crystal & space group & system & theory & volume per atom [Å³ per atom] & observed \\
\hline
Li4NCl & R-3m & under biaxial strain of -2% in the (0001) plane & DFT (PBE) & 12.4 & - \\
Al4SiO8 & C2/m & pressure: 1.5 GPa & CHGNet 0.3.0 (machine-learned potential) & 9.7 & - \\
HfTi3O8 & Immm & +3.6% biaxial strain in the (001) plane & GFN1-xTB (tight binding) & 10.3 & - \\
FeMnPdNi & Pmmm & - & DFT (PBE) & 13.1 & - \\
AgBiO2 & P4mm & pressure: 1.5 GPa & DFT (PBEsol) & 14.5 & - \\
HfZrTi2O8 & P422 & -3% uniaxial strain along [110] & DFT (PBEsol) & 10.2 & - \\
Ga5AlP6 & Pm & under biaxial strain of -3% in the (001) plane & DFT (PBEsol) & 19.2 & - \\
PbRu3O8 & Cmmm & - & SevenNet-0 (machine-learned potential) & 11.8 & - \\
tungstic oxide & P4/nmm & under biaxial strain of +0.8% in the (001) plane & WC & 14.1 & unstrained WO3 (P4/nmm): volume 13.83 Å³/atom (diffraction) \\
IrNiGeSi & Pm & - & DFT (PBE) & 14.4 & - \\
scandium aluminate & C2/c & - & DFT (PBE) & 9.7 & ScAlO3 (Pnma): volume 9.30 Å³/atom (283 K, diffraction) \\
Ru3Cu & Pmm2 & - & DFT (PBE) & 13.5 & - \\